| compound | space group | case | method | remark | result | experimental value |
|---|---|---|---|---|---|---|
| InLa2BaN | P4/mmm, tetragonal | - | DFT-PBEsol | doubtful | bare c-axis plasma frequency ω_p,c 2.863 eV; ρλ figure of merit for basal-plane transport 19.99 10⁻¹⁶ Ω m² | - |
| NiCu3 | Pmm2, orthorhombic | - | HSEsol | - | calculated energy band gap 0.00 eV | Cu0.75Ni0.25 (alloy, Fm-3m): band gap = 0 eV (metallic, no gap) |
| Mo2Ge | P4/nmm, tetragonal | - | PET-MAD-S 1.6 (machine-learned potential) | without LO-TO splitting | top zone-centre optical mode 265 cm-1 | - |
| PbHfO3 | R3m | -1.5% biaxial strain in the (0001) plane | N12-SX | - | calculated energy band gap 4.32 eV | unstrained PbHfO3 (perovskite, Pbam): band gap = 3.4 eV (optical measurement) |
| LaAl | Pm-3m, cubic | - | DFT (LDA) | - | electronic density of states near the Fermi level (within about 0.2 eV) 0.460 states/eV per atom; average band velocity magnitude at E_F 3.930 10⁵ m/s | - |
| Zn2AgLa | F-43m, cubic | - | hybrid DFT (HSE06) | - | electronic density of states near the Fermi level (within about 0.2 eV) 0.403 states/eV per atom; average band velocity magnitude at E_F 5.364 10⁵ m/s; G_H 7.54 GPa; Young's modulus (Voigt–Reuss–Hill average) 21.74 GPa; single-crystal elastic constant C11 85.60 GPa; single-crystal elastic constant C12 49.99 GPa | - |
| Fr2Ag3Cl5 | C2/m | - | DFT-PBEsol | - | volume 28.5 Å^3/atom | - |
| cubic AlPt3 | - | - | DFT (LDA) | - | lowest q = 0 optical phonon frequency ν_opt (minus sign if imaginary) 106.4 cm-1 | - |
| CaF2-type nickel disilicide | - | +1% biaxial strain in the (001) plane | hybrid DFT (HSE06) | - | volume 13.1 Å^3/atom | unstrained NiSi2 (Fm-3m): volume = 13.17 Å³/atom (diffraction) |
| PbSb2S4 | R-3m, rhombohedral | - | hybrid DFT (HSE06) | - | calculated energy band gap 0.98 eV | PbSb2S4 (zinkenite, orthorhombic): band gap = 1.13 eV (300 K, photoconductivity spectra) |
| Pb4ZnSSe4 | R3m | - | DFT (r2SCAN) | - | volume 34.0 Å^3/atom | - |
| Ru3MoTi4 | P4/mmm, tetragonal | - | BEEF-vdW | - | electronic density of states near the Fermi level (within about 0.2 eV) 0.646 states/eV per atom | - |
| InMnGaF6 | P312 | - | r2SCAN+rVV10 | - | orientationally averaged effective hole mass (harmonic average) 2.334 m_e; maximum site-projected spin moment 4.429 μB | - |
| Ag3Co2Ti3 | P-62m, hexagonal | on the lattice of Ti3Co2Cu3 | DFT-PBEsol | - | electronic density of states near the Fermi level (within about 0.2 eV) 0.652 states/eV per atom | - |
| AlGaIn2P4 | P3m1, trigonal | - | WC | - | volume 23.2 Å^3/atom | - |
| GaLuRb2BrCl5 | P1, triclinic | - | hybrid DFT (HSE06) | - | E_f -1.96 eV atom⁻¹ | - |
| CuScSe2 | P4/mmm | - | DFT-PBEsol | - | single-crystal elastic constant C13 60.32 GPa; single-crystal elastic constant C33 163.2 GPa; single-crystal elastic constant C44 17.56 GPa; intraband plasma frequency ω_p (isotropic average) 3.627 eV; intraband plasma energy for polarisation parallel to the basal plane 3.734 eV; bare c-axis plasma frequency ω_p,c 3.403 eV | - |
| AgCu7 | P4/mmm | - | hybrid DFT (HSE06) | - | volume 12.7 Å^3/atom | - |
| Sn3Ge3SeSTe4 | Cm, monoclinic | - | DFT-PBEsol | doubtful: the cells may differ in a second way, such as a distortion that only some of them made, so their differences needn't come from the stated change | mean distance to the closest neighbouring atom 2.784 Å; unit-cell parameter a 22.15 Å; unit-cell edge length c 7.300 Å; average distance between Se and its 3 nearest neighbours 2.808 Å | - |
| Si3CGe2 | I-4m2, tetragonal | -2.4% uniaxial strain along [110] | BLYP | - | volume 18.2 Å^3/atom | - |
| LiH2I | P21/m, monoclinic | - | r2SCAN+D4 | - | E_f -0.76 eV atom⁻¹ | - |
| Ge3Si5 | R3m, rhombohedral | - | DFT-PBEsol | - | calculated energy band gap 0.34 eV | - |
| GaPt3Ti2 | P4/mmm, tetragonal | - | DFT-PBEsol | - | E_f -0.79 eV atom⁻¹ | - |
| GaCd2AgS4 | Pmn21, orthorhombic | - | DFT (r2SCAN) | - | volume 23.5 Å^3/atom | volume = 23.30 Å³/atom (293 K, diffraction) |
| Ag2AsS3 | Imm2, orthorhombic | -3% biaxial strain in the (100) plane | DFT-PBEsol | - | average in-plane stress (tensile positive) -2.609 GPa | - |
| Zr2C (dizirconium carbide) | P42/mnm, tetragonal | - | DFT-PBEsol | - | electrical resistivity at 300 K 21.8 uOhm cm | - |
| Mg4PbTe3Se2 | C2/m, monoclinic | - | DFT-PBEsol | - | lowest q = 0 optical phonon frequency ν_opt (minus sign if imaginary) 51.21 cm-1 | - |
| SrRhSn | P4/nmm | - | DFT-PBEsol | - | G_H 28.52 GPa; Young's modulus (Voigt–Reuss–Hill average) 72.43 GPa; single-crystal elastic constant C11 99.83 GPa; single-crystal elastic constant C12 36.39 GPa; single-crystal elastic constant C13 34.98 GPa; single-crystal elastic constant C33 68.27 GPa | - |
| MoSrF6 | P312, trigonal | - | BLYP | - | magnetic moment 0.25 μ_B/atom | - |
| Sn2Cu2Ag | P-6m2, hexagonal | - | PET-OMat-S (machine-learned potential) | - | volume 20.2 Å^3/atom | - |
| Y3CuN | Pm-3m, cubic | - | DFT-PBEsol | - | lowest q = 0 optical phonon frequency ν_opt (minus sign if imaginary) 63.79 cm-1 | - |
| PtSnS4 | P-3m1, trigonal | - | SevenNet-0+D3(BJ) (machine-learned potential) | - | E_f -0.49 eV atom⁻¹ | - |